First-principles data

r²SCAN gives a neutral Ni vacancy (VNi) in Ba2NiAuAs2 (space group P-6m2) (24-site supercell) a DOS within ~0.4 eV of E_F of 0.410 states/eV per atom. HSE06 gives Br replacing O (BrO) (6-fold site) in CsNaTiO3 (space group Cmcm) (1 of 24 replaced) an energy of substitution of 3.09 eV. HSE06 predicts that a (110) surface slab of TaPd2Zn (~8 Å thick, outermost Pd replaced by Pt) has a work function of 4.76 eV. GAM gives a neutral Sn vacancy (site 6 of 6) in Sn6Ge5Si (space group P3m1) (36-atom cell) a DOS within ~0.4 eV of E_F of 0.204 states/eV per atom. CAM-B3LYP gives neutral interstitial Ca (Ca_i) in Ca6ZrSe8 (space group Fm-3m) (30-site supercell) (remark: doubtful: the moment doesn't fit the electron count, so bands are partly filled on this k-mesh) a calculated largest energy gap near the Fermi level of 2.952 eV, a calculated energy of the lowest unoccupied state relative to the highest occupied state of 0.000 eV, a total spin magnetic moment of the cell of 1.5 Bohr magnetons and a maximum site-projected spin moment of 0.878 Bohr magnetons. When ZnSnAs2 (I-42d) is measured, the band gap is 0.7 eV (polycrystal, thermal gap from Arrhenius slope of high-temperature conductivity). HSE06 predicts that chalcopyrite zinc tin diarsenide has a calculated largest energy gap near the Fermi level of 0.671 eV and a calculated energy of the lowest unoccupied state relative to the highest occupied state of 0.671 eV. PBEsol gives the (010) surface of Nb3As2P (space group Imm2) (film thickness 15.2 Å) a γ_surf of 2.81 J m⁻². PBEsol gives neutral Co on the Mg site (CoMg) in MgCoNi2C (space group P4/mmm) (30-site supercell) a DOS within ~0.4 eV of E_F of 0.780 states/eV per atom, a spin polarization ratio near the Fermi energy of -19.08 %, a total spin magnetic moment of the cell of 4.213 Bohr magnetons and a maximum site-projected spin moment of 2.107 Bohr magnetons. rev-vdW-DF2 predicts that neutral Y on the La site (YLa) in La2YPt4Ga3 (space group C222) (relative to the pure elements, supercell of 30 atoms) (remark: doubtful: it includes the strain energy of another functional's geometry) has an energy of formation of 0.00 eV. HISS predicts that Ir2Rh3Pt2 (space group P-1) has a calculated VBM–CBM gap of 0.00 eV. When Cr2B (phase not stated) is measured, the work function is 2.58 eV (298 K). HSE06 predicts that the (101) surface of CuAl2-type dichromium boride (film thickness 9.8 Å) has a work function of 4.11 eV. PBEsol predicts that the (001) surface of WAg (space group Cmme) (film thickness 9.3 Å) has a γ_surf of 1.19 J m⁻².